1. Pt6Al5In3Si in R3: HSE calculated electronic band gap 0.0 eV
2. (001)-oriented TaVSi surface in Pnma, 11.8 Å film: HSE calculated electronic band gap 0.0 eV
3. (100)-oriented RuIr<sub>4</sub> surface in I4/m, 12.1 Å film: HSE calculated electronic band gap 0.0 eV
4. ordered Si<sub>0.5</sub>Sn<sub>0.5</sub> in Fmmm: TM calculated electronic band gap 0.0 eV
5. Ca<sub>5</sub>Bi<sub>2</sub>O<sub>2</sub> in P4/mmm: MS0 calculated electronic band gap 0.9 eV
6. LuCuSi in P63/mmc, (11-20) surface, 6.1 Å film: r²SCAN+SOC calculated electronic band gap 0.0 eV
7. Ca<sub>3</sub>Hg<sub>2</sub>As<sub>2</sub>P<sub>2</sub> in Cm: r²SCAN calculated electronic band gap 0.0 eV
8. TlCuSe in P4/nmm, sheet, 1 layer: HSE calculated electronic band gap 1.3 eV; vs experiment: TlCuSe (P4/nmm): band gap = 0.56 eV (polycrystal, doped, Arrhenius fit of Hall carrier density)
9. (001)-oriented VPtB surface in Cmcm, 5.8 Å film: HSE calculated electronic band gap 0.0 eV
10. ordered In<sub>0.8</sub>Al<sub>0.2</sub>Sb in I-4m2: HISS calculated electronic band gap 1.0 eV
11. magnesium orthogermanate in Pbam: HISS calculated electronic band gap 6.5 eV; vs experiment: Mg2GeO4 (spinel, Fd-3m): optical gap = 5.1 eV (film, spectroscopic ellipsometry)
12. (110)-oriented Pt<sub>5</sub>Cu surface in P4/mmm, 5.8 Å film: vdW-DF3-opt2 calculated electronic band gap 0.0 eV